Simulation summary

r²SCAN gives RbCuTiN2 in P-4m2, No. 115 (+3% uniaxial deformation along [100], cell otherwise fixed) a computed minimum direct band gap of 1.067 eV.
PBE gives SiGe7 in P-43m, No. 215 (-2% equibiaxial strain in (110)) (remark: doubtful: the gap is so narrow that the bands may be crossed or inverted) a computed minimum direct band gap of 0.276 eV.
PBEsol+D3(BJ) predicts that spinel magnesium gallate in Fd-3m, No. 227 (1.5 GPa) has a computed minimum direct band gap of 3.422 eV.
PBE+D3 predicts that theta-alumina (-1% equibiaxial strain in (001)) has a computed minimum direct band gap of 5.054 eV. Experiment gives unstrained Al2O3 (α (sapphire), R-3c) a band gap of 8.8 eV.
PBE0@PBE gives beta-quartz silica (+0.5% equibiaxial strain in (0001)) a computed minimum direct band gap of 8.413 eV. In the lab, unstrained SiO2 (P42/mnm) shows an optical gap of 8.75 eV (single crystal, 290 K, optical absorption threshold).
HSE06 gives Ge5Si3 in P3m1, No. 156 a computed minimum direct band gap of 0.944 eV.
HSE06@PBE predicts that GaAlB2N4 in Cm, No. 8 (-1% equibiaxial strain in (100)) has a computed minimum direct band gap of 5.492 eV.
optB86b-vdW predicts that SnSi5C6 in Cm (-3.6% biaxial strain in the (001) plane) has a computed minimum direct band gap of 2.482 eV.
PBEsol predicts that Pb2CuO2Br in R-3m, No. 166 has a computed minimum direct band gap of 1.711 eV.
RPBE predicts that NaPO3 (sodium metaphosphate) in R-3c, No. 167 (-3% equibiaxial strain in (0001)) has a computed minimum direct band gap of 4.161 eV.
PBE+D3(BJ) predicts that PbMgBr2I2 in Pmm2, No. 25 has a computed minimum direct band gap of 2.528 eV.
GW (G0W0@PBE) gives hexagonal delafossite copper scandium oxide (-1% equibiaxial strain in (0001)) a computed minimum direct band gap of 3.554 eV. Experiment gives unstrained CuScO2 (3-layer polytype, R-3m) an optical gap of 3.88 eV (powder, UV-vis absorption spectra).
HSE06@PBE predicts that Cs2PbCdCl6 in P4/mmm, No. 123 (+0.5% equibiaxial strain in (001)) has a computed minimum direct band gap of 3.079 eV.
TPSS predicts that CdSiMoO6 in P312, No. 149 (under uniaxial strain of +1.2% in the [1-100] direction) has a computed minimum direct band gap of 2.195 eV.
HSE06@PBE predicts that gamma-HAlO2 in Cmc2_1, No. 36 has a computed minimum direct band gap of 7.228 eV.
HSE06@PBE predicts that MgHg2Zn5Te8 in P3m1, No. 156 has a computed minimum direct band gap of 1.032 eV.
HSE06 predicts that a free-standing 2D crystal of ScGe2SbSe5 (+1.5% in-plane biaxial strain) has a computed minimum direct band gap of 0.955 eV.
LDA gives Cu3TeS3Cl in R3m, No. 160 a computed minimum direct band gap of 0.843 eV.
PBE0@PBE predicts that GeSi9 in Imm2, No. 44 has a computed minimum direct band gap of 1.974 eV.
HSE06@PBE gives rutile hafnium oxide ((001) in-plane biaxial strain of +2%, no out-of-plane cell relaxation) a computed minimum direct band gap of 5.608 eV. Experimentally, unstrained HfO2 (monoclinic, P21/c) has a smallest direct gap of 5.61 eV (powder, 300 K, diffuse reflectance).
HSE03 predicts that BaBeSe2 in P3m1, No. 156 has a computed minimum direct band gap of 2.206 eV.
LDA predicts that CdZrO3 (cadmium zirconate) in R3c, No. 161 (-0.5% equibiaxial strain in (10-10)) has a computed minimum direct band gap of 2.531 eV.
PBEsol predicts that Si2N2O (disilicon dinitride oxide) in Imm2, No. 44 has a computed minimum direct band gap of 4.749 eV.
GW (G0W0@PBEsol) gives CuPt-ordered GaAlAs2 in R3m, No. 160 (+2% equibiaxial strain in (0001)) a computed minimum direct band gap of 0.973 eV.